DFT results

* manganese iron selenide (MnFeSe2) (P-4m2): DFT-LDA lowest q = 0 optical phonon frequency ν_opt (minus sign if imaginary) 79.50 cm⁻¹
* HfSi5C6 (R3), biaxial ε_∥ = +3%, (0001) plane: r²SCAN lattice strain Δd/d_0 of the (0001) planes -1.348 %
* BaSbO3 (R3), lattice parameters set to BaBiO3 values: DFT-LDA calculated band-gap energy 2.11 eV [measured: unstrained BaSbO3 (breathing-distorted cubic perovskite, Fm-3m): smallest direct gap = 2.54 eV (powder, 300 K, diffuse reflectance spectroscopy)]
* potassium sodium vanadium oxide (K2NaVO8) (I-42m): r²SCAN a-axis length 6.608 Å, unit cell dimension c 7.236 Å, ρ 2.944 g/cm³, mean nearest-neighbor separation 1.772 Å
* VWSe3Te (P3m1): r²SCAN+D3(BJ)+SOC magnetic moment 0.16 Bohr magnetons per atom
* Hg4SeSPo2 (I-4): PET-MAD-S 1.6+D3(BJ) (machine-learned potential) VRH shear modulus G 9.03 GPa, Young's modulus (Voigt–Reuss–Hill average) 25.38 GPa, c11 51.66 GPa, c12 41.93 GPa, c13 41.59 GPa, c33 48.05 GPa
* barium rhodium antimonide (BaRh2Sb2) (I4/mmm): SevenNet-l3i5 (machine-learned potential) (remark: doubtful: it relaxed to a cell whose proportions differ from the given one's by over 8%) lowest q = 0 optical phonon frequency ν_opt (minus sign if imaginary) 33.20 cm⁻¹
* Li2SiF6 (lithium fluorosilicate) (P-31m): RPA@r²SCAN ΔE_f -3.31 eV/atom [measured: Li2SiF6 (P321): formation enthalpy = -704.4 kcal/mol, or -3.394 eV/atom (298 K)]
* CaFe2Si2N (I4/mmm): MS-PBEl mean atomic volume 14.1 A^3/atom
* silver zinc titanium telluride (Ag2ZnTiTe4) (I-4): SevenNet-l3i5 (machine-learned potential) mean atomic volume 32.2 A^3/atom
* InGeI2Br (Cm): DFT-LDA mean atomic volume 32.7 A^3/atom
* Ag2ZnGeS4 (I-42m): HSE calculated band-gap energy 1.73 eV [measured: band gap = 2.5 eV (tetragonal)]
* NaC2O2 (C2/m): GGA-PBEsol lowest q = 0 optical phonon frequency ν_opt (minus sign if imaginary) 83.82 cm⁻¹, ε_∞ (isotropic average) 2.652, long-wavelength refractive index n_∞ averaged over polarisation directions 1.629
* beryllium cadmium oxide (BeCd2O3) (Imm2): PET-OMat-S (machine-learned potential) VRH shear modulus G 35.39 GPa, Young's modulus (Voigt–Reuss–Hill average) 95.99 GPa, ν_VRH 0.356, longitudinal wave speed c_L in a polycrystal 5.115 km s⁻¹, transverse sound velocity v_t of the polycrystalline aggregate 2.417 km s⁻¹, θ_D from the mean sound velocity 345.5 K
* strontium indium tin germanide (Sr3In2SnGe) (Imm2), lattice parameters set to Sr3Al2SnGe values: HSE average DOS within approximately ±0.2 eV of the Fermi level 0.240 states/eV per atom
* Lu4SiGe3O14 (R-3m): GGA-PBEsol static k value 19.7
* Sc3Bi2 intermetallic (R-3m): DFT-LDA average DOS within approximately ±0.2 eV of the Fermi level 1.078 states/eV per atom
* B1 lead sulphide: r²SCAN+rVV10 a-axis length 5.941 Å, ρ 7.577 g/cm³, mean nearest-neighbor separation 2.971 Å, shortest S nearest-neighbour distance 2.971 Å, maximum first-shell S–neighbour separation r_max 2.971 Å [measured: a = 5.929 Å (cubic), density = 7.58 g/cm³ (galena, specific gravity)]
* Zn2Cd4SeTe5 (P3m1), ε_biax = +3% in the (0001) plane, all other strains zero: HSE lowest q = 0 optical phonon frequency ν_opt (minus sign if imaginary) 22.34 cm⁻¹
* Pb3GeS3Se (Pmmm), lattice parameters set to SnPb3S3Se values: r²SCAN lowest q = 0 optical phonon frequency ν_opt (minus sign if imaginary) -166.5 cm⁻¹
* CaAg2La intermetallic (Fm-3m): r²SCAN ρ 6.230 g/cm³, mean nearest-neighbor separation 3.245 Å, a-axis length 7.494 Å, average nearest-neighbor distance at the 8-coordinate Ag site 3.245 Å
* zinc scandium indium nitride (ZnSc2InN) (P4/mmm): GGA-PBEsol average DOS within approximately ±0.2 eV of the Fermi level 0.355 states/eV per atom, VRH shear modulus G 67.34 GPa, Young's modulus (Voigt–Reuss–Hill average) 166.8 GPa, c11 232.6 GPa, c12 48.48 GPa, c13 73.57 GPa
* MgNi2Al (P4/mmm), +2.25% uniaxial strain along [110], other dimensions held: r²SCAN average DOS within approximately ±0.2 eV of the Fermi level 0.546 states/eV per atom, avg. Fermi velocity v_F 4.870 10⁵ m/s, total energy per atom referenced to zero strain 4.401 meV per atom, longitudinal stress in uniaxial tension (+) or compression (−) 4.945 GPa
* lutetium copper silicide (LuCuSi) (P6_3/mmc): HSE calculated band-gap energy 0.00 eV
* niobium gold zinc carbide (Nb4AuZnC2) (P-6m2): optB88-vdW (remark: doubtful: it includes the strain energy of another functional's geometry) ΔE_f -0.43 eV/atom
* NaBaAgVSe4 (I-4): GGA-PBEsol average DOS within approximately ±0.2 eV of the Fermi level 0.437 states/eV per atom, DOS spin polarization near E_F 99.92 %, maximum spin magnetic moment on a single atom 0.999 μ_B
* Sn2Ge3Si3 (Amm2): SCAN ΔE_f 0.13 eV/atom
* AgHgSbO4 (I-4): r²SCAN lowest q = 0 optical phonon frequency ν_opt (minus sign if imaginary) -50.55 cm⁻¹
* Ca6SeTe3S2 (C2): HSE ρ 3.754 g/cm³, mean nearest-neighbor separation 2.946 Å, a-axis length 7.473 Å, b 12.95 Å, unit cell dimension c 7.465 Å, β (conventional cell) 110.1 °
* hafnium tungsten niobium carbide (HfWNb2C4) (Pmmm): optPBE-vdW ΔE_f -0.57 eV/atom
* Hf3InN4 (Pm-3m): r²SCAN+SOC mean atomic volume 12.0 A^3/atom
* Ga3Al2AsSb4 (Imm2), -0.75% uniaxial strain parallel to [010]: r²SCAN lowest q = 0 optical phonon frequency ν_opt (minus sign if imaginary) 48.52 cm⁻¹